Simulation summary

According to PET-OMat-S (machine-learned potential), hcp Co (P63/mmc) (+2.4% biaxial strain in the (0001) plane) (remark: without LO-TO splitting) has a highest optical phonon frequency at Γ of 266 1/cm.
According to HSE06@PBE, ordered W0.25Mo0.75S2 (No. 187) has a computed E_gap of 1.38 eV.
According to SevenNet-0 (machine-learned potential), Ag2CuSn (No. 31) has an incompressibility of 87 GPa.
At the rev-vdW-DF2 level, SbB2N3 (No. 167) shows a ρ of 4.737 g/cm^3, an average nearest-neighbour interatomic distance of 1.594 Å, a lattice parameter along the a axis of 4.996 Å and a mean distance between the antimony site and the 3 closest atoms of 2.208 Å.
At the PBEsol level, SnCN2H5Br3 (No. 38) (at the lattice parameters of SnCN2H5I3) shows an average nearest-neighbour interatomic distance of 1.601 Å and a mean first-shell distance ⟨R⟩ for the Br site of 3.098 Å.
At the PBE level, SnNb3C2Ge2 (No. 156) shows an E_f of 0.39 eV atom⁻¹.
According to MACE-MPA-0 (machine-learned potential), W4FeNiB4 (C2/m) has an E_f of -0.44 eV atom⁻¹.
At the MACE-MPA-0 (machine-learned potential) level, Ta2CN (P3m1) (-1% biaxial strain in the (0001) plane) shows an energy relative to the unstrained structure of 1.844 meV/atom and a ⟨σ_∥⟩ (tension positive) of -2.327 GPa.
At the LDA level, Ag (No. 12) ((001)-plane biaxial strain: -2.4%) shows an average volume per atom of 16.1 Å^3/atom. In experiments on unstrained Ag (Fm-3m), the volume is 16.87 Å³/atom (diffraction).
At the PBEsol level, Ge3Si5C5Sn3 (No. 160) shows a DOS near E_F (about ±0.4 eV) of 0.117 states/eV per atom.
According to LDA, ordered GaP0.75As0.25 (No. 115) ((001)-plane biaxial strain: -0.8%) has a lattice parameter along the a axis of 3.825 Å, a length of lattice vector c of 10.96 Å, a ρ of 4.627 g/cm^3, an average nearest-neighbour interatomic distance of 2.345 Å, a shortest Ga–X distance (X in the first shell) of 2.337 Å and a longest Ga–X distance (X = first-shell neighbor) of 2.397 Å.
According to MACE-MPA-0 (machine-learned potential), InCrO3 (No. 33) (remark: without LO-TO splitting) has a highest optical phonon frequency at Γ of 673 1/cm.
According to MACE-MPA-0 (machine-learned potential), WCr3O8 (Pm) (remark: without LO-TO splitting) has a highest optical phonon frequency at Γ of 676 1/cm.
At the AM05 level, M'-YTaO4 (P2/c) (+0.5% biaxial strain in the (100) plane) shows an energy relative to the unstrained structure of 0.520 meV/atom and a ⟨σ_∥⟩ (tension positive) of 1.350 GPa.
According to r2SCAN, ZrSiO4 (No. 5) (P = 4 GPa) has a computed E_gap of 5.14 eV. In the lab, ZrSiO4 (phase not stated) at ambient pressure shows a band gap of 6.5 eV (approximate).
According to PBE, Na3BiSe3 (No. 198) has a computed E_gap of 1.85 eV.